Computed values

Compound & Symmetry & Case & experimental value & Method & Remark & Result \\
\hline
GaAl2P3 & P3m1 & - & - & PBEsol & - & crystallographic density D$_{x}$ 2.946 g/cm^3; average distance from each atom to its closest neighbor 2.363 Å; lattice parameter a 3.862 Å; c-axis length 9.456 Å; mean distance between the phosphorus site and the 4 closest atoms 2.364 Å \\
CdHgSe$_{2}$ & P3m1, trigonal & - & - & PBEsol & - & crystallographic density D$_{x}$ 6.823 g/cm^3; average distance from each atom to its closest neighbor 2.647 Å; lattice parameter a 4.329 Å; c-axis length 7.061 Å; mean distance between the mercury site and the 4 closest atoms 2.657 Å \\
CdZnS2 & P-3m1 & - & - & PBEsol & - & crystallographic density D$_{x}$ 5.572 g/cm^3; average distance from each atom to its closest neighbor 2.583 Å; lattice parameter a 3.680 Å; c-axis length 6.145 Å; mean distance between the cadmium site and the 4 closest atoms 2.707 Å \\
CoAg & Fdd2, orthorhombic & - & - & PBE & - & crystallographic density D$_{x}$ 9.571 g/cm^3; average distance from each atom to its closest neighbor 2.525 Å; lattice parameter a 8.944 Å; lattice constant b 9.471 Å; c-axis length 5.466 Å \\
Ge5S3Te2 & I4/mmm & - & - & LDA & - & crystallographic density D$_{x}$ 5.528 g/cm^3; average distance from each atom to its closest neighbor 2.634 Å; lattice parameter a 3.944 Å; c-axis length 27.60 Å; mean distance between the germanium site and the 6 closest atoms 2.783 Å \\
ScCo6Ge6 & P6/mmm & - & a = 5.056, c = 7.799 Å (HfFe6Ge6 type) & PBE & - & crystallographic density D$_{x}$ 8.065 g/cm^3; average distance from each atom to its closest neighbor 2.454 Å; lattice parameter a 5.051 Å; c-axis length 7.775 Å; mean distance between the cobalt site and the 10 closest atoms 2.506 Å \\
In$_{3}$GaSb$_{2}$As$_{2}$ & P$\bar{4}$m2, tetragonal & - & - & PBEsol & - & crystallographic density D$_{x}$ 5.613 g/cm^3; average distance from each atom to its closest neighbor 2.650 Å; lattice parameter a 4.384 Å; c-axis length 24.86 Å; mean distance between the antimony site and the 4 closest atoms 2.750 Å \\
NbTiN$_{2}$ & P4/mmm, tetragonal & - & - & PBEsol & - & crystallographic density D$_{x}$ 7.040 g/cm^3; average distance from each atom to its closest neighbor 2.143 Å; lattice parameter a 3.048 Å; c-axis length 4.285 Å; mean distance between the niobium site and the 6 closest atoms 2.151 Å \\
VMoSSe₃ & P3m1 & - & - & PBE+D3(BJ) & - & crystallographic density D$_{x}$ 6.113 g/cm^3; average distance from each atom to its closest neighbor 2.459 Å; lattice parameter a 3.246 Å; c-axis length 12.38 Å; mean distance between the vanadium site and the 6 closest atoms 2.470 Å \\
GaB$_{3}$N$_{2}$As$_{2}$ & Pmm2, orthorhombic & - & - & rVV10 & - & crystallographic density D$_{x}$ 3.957 g/cm^3; average distance from each atom to its closest neighbor 1.646 Å; lattice parameter a 3.184 Å; lattice constant b 6.661 Å; c-axis length 5.540 Å; average As-site bond length (first coordination sphere) 1.989 Å \\
cubic BaCl2 & Fm-3m & +1.5% uniaxial strain along [001] & unstrained BaCl2 (Pnma): density 3.885 g/cm³ & PBE & - & crystallographic density D$_{x}$ 3.429 g/cm^3; average distance from each atom to its closest neighbor 3.200 Å; smallest first-neighbour distance of chlorine 3.200 Å; longest center-to-vertex distance in the Cl coordination polyhedron 3.200 Å; average Poisson strain -0.387 % \\
BaSrFeBiO$_{6}$ & F$\bar{4}$3m, cubic & uniaxial [110] strain of -0.5% & - & PBEsol & not the ground state & crystallographic density D$_{x}$ 7.085 g/cm^3; average distance from each atom to its closest neighbor 2.085 Å; smallest first-neighbour distance of strontium 2.759 Å; longest center-to-vertex distance in the Sr coordination polyhedron 3.048 Å; average Poisson strain 0.436 % \\
Ba3ZnTa2O9 & P-3m1 & - & density 7.92 g/cm³ (1:2 ordered hexagonal perovskite, theoretical density from lattice parameters), a = 5.787, c = 7.088 Å (hexagonal ordered perovskite, ceramic, sintered 1550 C for 2 h) & r2SCAN & - & crystallographic density D$_{x}$ 7.895 g/cm^3; average distance from each atom to its closest neighbor 2.168 Å; lattice parameter a 5.790 Å; c-axis length 7.123 Å; mean distance between the zinc site and the 6 closest atoms 2.136 Å \\
RuCo2Ag & P3m1 & - & - & PBE & - & crystallographic density D$_{x}$ 10.10 g/cm^3; average distance from each atom to its closest neighbor 2.513 Å; lattice parameter a 2.671 Å; c-axis length 8.693 Å; mean distance between the ruthenium site and the 12 closest atoms 2.699 Å \\
TiAl3-type VPd$_{3}$ & - & - & a = 3.847, c = 7.753 Å (diffraction) & PBEsol & not the ground state & crystallographic density D$_{x}$ 10.97 g/cm^3; average distance from each atom to its closest neighbor 2.697 Å; lattice parameter a 3.814 Å; c-axis length 7.704 Å; mean distance between the vanadium site and the 12 closest atoms 2.706 Å \\
iridium & Fd$\bar{3}$m, cubic & - & Ir (Fm-3m): density 22.56 g/cm³ (at STP) & PBEsol & - & crystallographic density D$_{x}$ 21.05 g/cm^3; average distance from each atom to its closest neighbor 2.669 Å; lattice parameter a 7.139 Å; average Ir-site bond length (first coordination sphere) 2.792 Å \\
Ba$_{2}$HfReO$_{6}$ & P4/mmm, tetragonal & - & - & PBE & - & crystallographic density D$_{x}$ 8.662 g/cm^3; average distance from each atom to its closest neighbor 2.227 Å; lattice parameter a 4.107 Å; c-axis length 8.358 Å; mean distance between the rhenium site and the 6 closest atoms 2.059 Å \\
zinc-blende BeS & F-43m & -0.75% uniaxial strain along [001] & unstrained BeS (ZnS type, F-43m): density 2.36 g/cm³ & r2SCAN & - & crystallographic density D$_{x}$ 2.366 g/cm^3; average distance from each atom to its closest neighbor 2.108 Å; smallest first-neighbour distance of beryllium 2.108 Å; longest center-to-vertex distance in the Be coordination polyhedron 2.108 Å; average Poisson strain 0.215 % \\
WHfSTe$_{3}$ & P$\bar{3}$m1, trigonal & - & - & rev-vdW-DF2 & - & crystallographic density D$_{x}$ 8.425 g/cm^3; average distance from each atom to its closest neighbor 2.699 Å; lattice parameter a 3.605 Å; c-axis length 27.22 Å; mean distance between the hafnium site and the 6 closest atoms 2.715 Å \\
wurtzite AlSb & P63mc & - & AlSb (cubic, F-43m): density 4.26 g/cm³ (298 K) & PBEsol & - & crystallographic density D$_{x}$ 4.211 g/cm^3; average distance from each atom to its closest neighbor 2.668 Å; lattice parameter a 4.349 Å; c-axis length 7.160 Å; mean distance between the aluminum site and the 4 closest atoms 2.671 Å \\
RbYAl$_{8}$ & C2/m, monoclinic & - & - & LDA & - & crystallographic density D$_{x}$ 3.124 g/cm^3; average distance from each atom to its closest neighbor 2.713 Å; lattice parameter a 11.98 Å; lattice constant b 4.350 Å; c-axis length 8.550 Å; β angle of the conventional unit cell 111.3 degrees \\
ThPb$_{3}$ & Pm$\bar{3}$m, cubic & - & density 12.31 g/cm³ (L12, X-ray density, X-ray powder diffraction), a = 4.856 Å (compiled from Ferro) & r2SCAN & - & crystallographic density D$_{x}$ 12.09 g/cm^3; average distance from each atom to its closest neighbor 3.461 Å; lattice parameter a 4.895 Å; mean distance between the lead site and the 12 closest atoms 3.461 Å \\
potassium chromite & C2/m, monoclinic & - & - & PBEsol & - & crystallographic density D$_{x}$ 4.380 g/cm^3; average distance from each atom to its closest neighbor 2.164 Å; lattice parameter a 5.201 Å; lattice constant b 3.047 Å; c-axis length 6.151 Å; β angle of the conventional unit cell 106.8 degrees \\
purple plague (gold dialuminide) & - & uniaxial [001] strain of +1.6% & unstrained AuAl2 (fcc, Fm-3m): density 7.71 g/cm³ (X-ray density from lattice constant) & PBE & - & crystallographic density D$_{x}$ 7.476 g/cm^3; average distance from each atom to its closest neighbor 2.626 Å; smallest first-neighbour distance of aluminum 2.626 Å; longest center-to-vertex distance in the Al coordination polyhedron 2.626 Å; average Poisson strain -0.640 % \\
B$_{4}$N$_{3}$As & Pmm2, orthorhombic & - & - & PBE+D3(BJ) & - & crystallographic density D$_{x}$ 3.060 g/cm^3; average distance from each atom to its closest neighbor 1.532 Å; lattice parameter a 2.716 Å; lattice constant b 6.637 Å; c-axis length 4.822 Å; mean distance between the arsenic site and the 3 closest atoms 1.771 Å \\
1T-platinum disulphide & - & - & density 7.66 g/cm³ (298 K), a = 3.54, c = 5.02 Å (CdI2 type (C6)) & rev-vdW-DF2 & - & crystallographic density D$_{x}$ 7.914 g/cm^3; average distance from each atom to its closest neighbor 2.404 Å; lattice parameter a 3.587 Å; c-axis length 4.880 Å; mean distance between the sulfur site and the 3 closest atoms 2.404 Å \\
InBPAs & P3m1, trigonal & - & - & PBEsol & - & crystallographic density D$_{x}$ 5.040 g/cm^3; average distance from each atom to its closest neighbor 2.148 Å; lattice parameter a 3.712 Å; c-axis length 6.393 Å; mean distance between the boron site and the 4 closest atoms 2.168 Å \\
Sc$_{2}$BN$_{3}$ & P$\bar{3}$m1, trigonal & - & - & PBE & - & crystallographic density D$_{x}$ 4.178 g/cm^3; average distance from each atom to its closest neighbor 2.085 Å; lattice parameter a 3.021 Å; c-axis length 7.178 Å; mean distance between the boron site and the 6 closest atoms 1.985 Å \\
Al2S3 & R3 & - & Al2S3 (hexagonal, P63mc): density 2.37 g/cm³ & PBEsol & - & crystallographic density D$_{x}$ 2.384 g/cm^3; average distance from each atom to its closest neighbor 2.215 Å; lattice parameter a 6.335 Å; c-axis length 18.05 Å; average S-site bond length (first coordination sphere) 2.293 Å \\
CoPd2Si6 & Immm & - & - & PBEsol & - & crystallographic density D$_{x}$ 5.585 g/cm^3; average distance from each atom to its closest neighbor 2.345 Å; lattice parameter a 3.891 Å; lattice constant b 5.727 Å; c-axis length 11.75 Å; mean distance between the palladium site and the 8 closest atoms 2.475 Å \\
A15 trimolybdenum silicide & - & - & density 8.97 g/cm³ (cubic, theoretical density), a = 4.89 Å & PBEsol & - & crystallographic density D$_{x}$ 9.131 g/cm^3; average distance from each atom to its closest neighbor 2.503 Å; lattice parameter a 4.862 Å; mean distance between the molybdenum site and the 14 closest atoms 2.825 Å \\
La$_{3}$GdPt$_{4}$Bi$_{4}$ & P$\bar{4}$3m, cubic & uniaxial [001] strain of +0.75% & - & PBE & - & crystallographic density D$_{x}$ 10.89 g/cm^3; average distance from each atom to its closest neighbor 2.982 Å; smallest first-neighbour distance of gadolinium 2.938 Å; longest center-to-vertex distance in the Gd coordination polyhedron 2.938 Å; average Poisson strain -0.207 % \\